DFT results

Q: What does r²SCAN+rVV10 give for Nb4TaSb2 (I4/mmm, no. 139)?
A: The calculated band gap Eg is 0.00 eV.

Q: What does rev-vdW-DF2 give for SrSeO3 (P21/m)?
A: The calculated band gap Eg is 3.66 eV.

Q: What does DFT-HSE06 give for Zr3Ba4O10 (I4/mmm, no. 139)?
A: The calculated band gap Eg is 4.69 eV.

Task: estimate the DFT-r2SCAN result for Cd2AgBS4 (Pmn21, no. 31).
Answer: calculated band gap Eg 2.01 eV

Q: What does DFT-HSE06 give for LiInO2 (I41/amd)?
A: The calculated band gap Eg is 3.40 eV.
Experiment gives LiInO2 (I41/amd) an optical gap of 4.0 eV (from a Tauc plot, at an unstated temperature, by diffuse reflectance, on a powder).

Task: estimate the DFT-r2SCAN result for AgPt2Mg4 (R-3m, no. 166).
Answer: calculated band gap Eg 0.00 eV

Q: What does DD-r²SCANH with spin-orbit coupling give for BT4 (Pmmn, no. 59)?
A: The calculated band gap Eg is 4.95 eV.
Measurements on BaTi4O9 (Pmmn) find a band gap of 3.7 eV.

Q: What does r²SCANh give for PaLaTe4 (R-3m, no. 166)?
A: The calculated band gap Eg is 1.55 eV.